Calculated properties

Formula	Space group	Case	Method	Result	expt.
HgMgSeTe	R3m	-	PBE0	calculated minimum vertical band gap 1.529 eV	-
ordered Sb2Se0.5Te2.5	-	atomically thin sheet	DFT (PBE)	lowest zone-center optical phonon frequency (negative if imaginary) 34.97 cm^-1	-
Cd2F2O9V4	Cm	-	PBE+U	E_form -2.30 eV per atom	-
C3Hf2Pb3Sn2	R3m	at 4 GPa	DFT-LDA	relative change in volume ΔV/V_0 -3.825 %	-
KAg2PS4	I-42m	+3% biaxial strain in the (100) plane	DFT (PBEsol)	V/N 22.5 Å^3/atom	unstrained KAg2PS4 (I-42m): volume = 22.56 Å³/atom (diffraction)
SiO2	P6222	+0.5% biaxial strain in the (0001) plane	WC	calculated minimum vertical band gap 6.066 eV	unstrained SiO2 (P42/mnm): optical gap = 8.75 eV (single crystal, 290 K, optical absorption threshold)
Hf2S6Zr	P-3m1	-	PBE+D3(BJ)	E_form -1.68 eV per atom	-
C2KLaO6	Cm	under biaxial strain of +3% in the (001) plane	DFT (PBEsol)	V/N 13.8 Å^3/atom	-